DFT results

Ge1 Pd1 Pt3 Si3 (Pm, no. 6), under biaxial strain of +3% in the (100) plane, other dimensions fixed by vdW-DF2 => computed band gap E$_g$ 0.00 eV
hexagonal hafnium diboride, uniaxial strain ∥ [0001]: +1.6% by r2SCAN meta-GGA => computed band gap E$_g$ 0.00 eV; vs experiment: unstrained HfB2 (P6/mmm): band gap 0 eV (a metal, no gap)
S1 Se1 W1, isolated sheet, biaxially strained in plane by -0.75% by HSE06 hybrid DFT => computed band gap E$_g$ 2.35 eV
Hf1 Pt1 S2 Se2 (Pm, no. 6), [010], [100] shear strain component = +1.5% by GW (G0W0 from PBE) => computed band gap E$_g$ 1.09 eV
Bi1 O6 Ru1 Sc2 (R3, no. 146), (0001) in-plane biaxial strain of +1.5% by r2SCAN meta-GGA => computed band gap E$_g$ 0.00 eV
Al1 As4 B2 Ga1 (Pmm2, no. 25) by r2SCAN meta-GGA => computed band gap E$_g$ 1.13 eV
Hg2 Te3 Zn1 (C2, no. 5), (100) in-plane biaxial strain of -1% by DFT (PBEsol) => computed band gap E$_g$ 0.30 eV
Bi3 Ge1 S7 Sb1 (P3m1, no. 156) by DFT-LDA => computed band gap E$_g$ 0.17 eV
Fe1 La2 O6 Sc1 (P4/mmm, no. 123), P = 9 GPa by DFT (PBE) => computed band gap E$_g$ 0.00 eV
Mg1 O5 Sn2 (Cmcm, no. 63), uniaxial strain ∥ [010]: -1% by DFT (PBEsol) => computed band gap E$_g$ 2.01 eV
As4 Ge3 (P$\bar{4}$3m, no. 215) by PBE0 (remark: doubtful: the step to a band edge, which was taken from another method's bands, may not hold here) => computed band gap E$_g$ 1.27 eV
MgCd4O5 (R3m) by r2SCAN meta-GGA => computed band gap E$_g$ 0.32 eV
Co1 Ir1 Mn1 Ni5 (Pmmm, no. 47) by DFT (PBEsol) => computed band gap E$_g$ 0.00 eV
InAlP2 (P3m1) by HSE03 => computed band gap E$_g$ 2.03 eV; vs experiment: Al0.5In0.5P (alloy, F-43m): smallest direct gap 2.61 eV (film, 6e+17 carriers per cm³, p-type cladding layer in laser structure, photoreflectance)
tetragonal BaTiO3 (P4mm), -2.4% biaxial strain in the (001) plane by HSE03 => computed band gap E$_g$ 3.07 eV; vs experiment: unstrained BaTiO3 (tetragonal, P4mm): band gap 3.2 eV (approximate)
As1 Ga1 S2 Se2 (P2/m, no. 10) by DFT (PBEsol) => computed band gap E$_g$ 0.00 eV
PbV$_2$O$_6$ (lead metavanadate) (C2/m, no. 12), (001) in-plane biaxial strain of +1.5% by DFT-LDA => computed band gap E$_g$ 2.06 eV; vs experiment: unstrained PbV2O6 (Pnma): band gap 2.6 eV
wurtzite Si$_{0.5}$Ge$_{0.5}$, uniaxial strain ∥ [1$\bar{1}$00]: -2% by r2SCAN meta-GGA => computed band gap E$_g$ 0.34 eV; vs experiment: Si0.5Ge0.5 (alloy, amorphous): optical gap 1.45 eV (film, hydrogenated a-Si,Ge:H, about 50 at.% Ge, glow discharge, Tauc plot)
O5 Ti1 W1 (Pmn2$_1$, no. 31), P = 15 GPa by optB88-vdW => computed band gap E$_g$ 0.85 eV
F1 K3 Te1 (Pm$\bar{3}$m, no. 221), under biaxial strain of +2.4% in the (001) plane, other dimensions fixed by PBE+D3(BJ) => computed band gap E$_g$ 2.27 eV
Ta2 Ti1 W3 (P2/m, no. 10), (100) in-plane biaxial strain of +2.4% by optB88-vdW => computed band gap E$_g$ 0.00 eV
Ag1 Co1 V1 (Imm2, no. 44), under biaxial strain of +3% in the (001) plane, other dimensions fixed by DFT (PBE) (remark: doubtful) => computed band gap E$_g$ 0.00 eV
Br7 Cl1 Ta1 Y1 (P1, no. 1) by HSE06 hybrid DFT => computed band gap E$_g$ 2.37 eV
CdI2-type magnesium chloride by HSE06 hybrid DFT => computed band gap E$_g$ 6.89 eV; vs experiment: MgCl2 (R-3m): band gap 9.2 eV